Within DFT (r2SCAN), the Sb(Te) defect (site 1 of 3) in ordered CdSe₀.₁₂₅Te₀.₈₇₅ (Fmm2) (doped with 14.3% antimony) is found to have a lattice constant a of 9.113 Å, a lattice constant b of 18.48 Å, a lattice constant c of 13.02 Å, a mean distance from the doped site to its 4 nearest neighbours of 2.775 Å and a change in volume per atom of -0.377 %.

The Hg(Mg) defect in Mg₂WPd₉ (P4/mmm) (1 of 8 replaced) was studied in DFT (r2SCAN), where its lattice constant a equals 3.909 Å, its lattice constant c equals 11.93 Å, its mean distance from the doped site to its 12 nearest neighbours equals 2.837 Å and its change in volume per atom equals 0.591 %.

Within DFT-PBEsol, CrCoP (Pnma) is found to have a lattice constant a of 5.619 Å, a lattice constant b of 3.485 Å and a lattice constant c of 6.562 Å. Experiment gives it a = 5.765, b = 3.552, c = 6.682 Å (cell quoted from ICSD 622489, on the paper's own axes).

The Si(Sb) defect in CaPtSb (Pnma) (1 of 8 replaced) was studied in DFT (r2SCAN), where its lattice constant a equals 7.364 Å, its lattice constant b equals 4.564 Å, its lattice constant c equals 7.832 Å, its mean distance from the doped site to its 4 nearest neighbours equals 2.484 Å and its change in volume per atom equals -1.801 %.

Within DFT (r2SCAN), Ir3Ni (Pmmm) is found to have a lattice constant a of 2.696 Å, a lattice constant b of 3.736 Å, a lattice constant c of 5.310 Å, a density of 19.72 g/cm³, a mean distance to the nearest neighbour of 2.616 Å and a shortest distance between two atoms of 2.583 Å.

Within DFT (r2SCAN), NaAg3S2 (Fd-3m) is found to have a lattice constant a of 12.41 Å. In experiments on it, a = 12.36 Å (polycrystal, 300 K, powder X-ray diffraction).

Within DFT (r2SCAN), TiNbZn₂ (P4/mmm) is found to have a lattice constant a of 3.981 Å and a lattice constant c of 3.904 Å.

The Lu(Bi) defect (6-fold site) in bismuth orthoniobate (P-1) (1 of 4 replaced) was studied in hybrid DFT (HSE06), where its lattice constant a equals 5.440 Å, its lattice constant b equals 7.614 Å, its lattice constant c equals 7.841 Å, its mean distance from the doped site to its 6 nearest neighbours equals 2.285 Å and its change in volume per atom equals -3.546 %.

ordered Hf₀.₈Zr₀.₂Se₁.₆Te₀.₄ (Cm) was studied in r²SCAN+D3(BJ), where its lattice constant a equals 23.55 Å, its lattice constant b equals 3.800 Å, its lattice constant c equals 9.129 Å, its density equals 7.064 g/cm³, its mean distance to the nearest neighbour equals 2.689 Å and its β of the conventional cell equals 103.1 °.

Within DFT-PBEsol, Zr₂Fe₃Ni (P6₃/mmc) (remark: doubtful) is found to have a lattice constant a of 4.807 Å and a lattice constant c of 8.137 Å.

Within DFT (r2SCAN), Sc3Ru2IrAl3 (P-62m) is found to have a lattice constant a of 6.731 Å, a lattice constant c of 3.884 Å, a density of 6.648 g/cm³, a mean distance to the nearest neighbour of 2.638 Å and a shortest distance between two atoms of 2.554 Å.

The Na(La) defect in delafossite LaCuO₂ (R-3m) (1 of 8 replaced) was studied in DFT (r2SCAN), where its lattice constant a equals 3.830 Å, its lattice constant c equals 17.02 Å, its mean distance from the doped site to its 6 nearest neighbours equals 2.572 Å and its change in volume per atom equals -0.399 %.

Within DFT (r2SCAN), the Co(Ti) defect (site 1 of 2) in barium metatitanate (C222₁) (1 of 6 replaced) is found to have a lattice constant a of 5.720 Å, a lattice constant b of 9.908 Å, a lattice constant c of 13.93 Å, a mean distance from the doped site to its 6 nearest neighbours of 1.989 Å and a change in volume per atom of -1.168 %.

Within DFT (r2SCAN), the Sn(Cu) defect (site 2 of 2) in famatinite-type Cu₃SbSe₄ (1 of 12 replaced) is found to have a lattice constant a of 5.735 Å, a lattice constant c of 11.45 Å, a mean distance from the doped site to its 4 nearest neighbours of 2.600 Å and a change in volume per atom of 4.013 %.

Within DFT-PBEsol, the Li(In) defect in thortveitite-type indium digermanate (C2/m) (1 of 6 replaced) is found to have a lattice constant a of 6.549 Å, a lattice constant b of 8.961 Å, a lattice constant c of 4.973 Å, a mean distance from the doped site to its 6 nearest neighbours of 2.192 Å and a change in volume per atom of -0.347 %.

Within DFT-PBEsol, L21 MnRu₂Sb is found to have a lattice constant a of 6.161 Å. As measured, MnRu2Sb (Fm-3m) has a = 6.201 Å (L21, 298 K).

Within DFT (r2SCAN), As substituting for Se in Cd3ZnS2Se2 (Cmm2) (1 in 8) is found to have a lattice constant a of 8.244 Å, a lattice constant b of 8.350 Å, a lattice constant c of 5.909 Å, a mean distance from the doped site to its 4 nearest neighbours of 2.540 Å and a change in volume per atom of -0.102 %.

A film, in (010) orientation, of LaYIrGa (thickness ≈ 10 Å, indices referred to the ordered cell) was studied in DFT-PBEsol, where its lattice constant a equals 4.352 Å, its lattice constant b equals 10.32 Å, its mean distance to the nearest neighbour equals 2.706 Å and its height between the outermost atoms equals 8.472 Å.

The Ti(Cu) defect (site 1 of 2) in enargite-type copper selenophosphate (1 of 12 replaced) was studied in DFT (r2SCAN), where its lattice constant a equals 7.726 Å, its lattice constant b equals 6.643 Å, its lattice constant c equals 6.546 Å, its mean distance from the doped site to its 4 nearest neighbours equals 2.423 Å and its change in volume per atom equals 2.950 %.

The Ga(Si) defect in Fe₆AlSi (P4/mmm) (1 of 4 replaced) was studied in DFT (r2SCAN), where its lattice constant a equals 3.619 Å, its lattice constant c equals 7.239 Å, its mean distance from the doped site to its 12 nearest neighbours equals 2.562 Å and its change in volume per atom equals 0.509 %.

A substitutional Ti impurity at the I site (site 2 of 4) in triclinic AuI4NaO12 (P1, #1) (substitution level 1/8) was studied in hybrid DFT (HSE06), where its lattice constant a equals 5.725 Å, its lattice constant b equals 7.054 Å, its lattice constant c equals 7.834 Å, its mean distance from the doped site to its 3 nearest neighbours equals 1.810 Å and its change in volume per atom equals -3.471 %.

UCuC2 (P4/nmm) was studied in DFT-PBEsol, where its lattice constant a equals 3.468 Å, its lattice constant c equals 7.403 Å, its density equals 12.15 g/cm³, its mean distance to the nearest neighbour equals 1.831 Å and its shortest distance between two atoms equals 1.449 Å.

Within hybrid DFT (HSE06), hexagonal YH₃O₃ is found to have a lattice constant a of 6.295 Å, a lattice constant c of 3.517 Å, a density of 3.850 g/cm³, a mean distance to the nearest neighbour of 1.167 Å and a shortest distance between two atoms of 0.962 Å. In the lab, it shows a = 6.261, c = 3.544 Å (hexagonal, X-ray diffraction) and a density of 3.9 g/cm³.

The Sn(Si) defect (site 5 of 8) in GeSi₈C (Cm) (doped with 6.25% tin) was studied in DFT (r2SCAN), where its lattice constant a equals 19.52 Å, its lattice constant b equals 3.737 Å, its lattice constant c equals 5.296 Å, its mean distance from the doped site to its 4 nearest neighbours equals 2.524 Å and its change in volume per atom equals 3.098 %.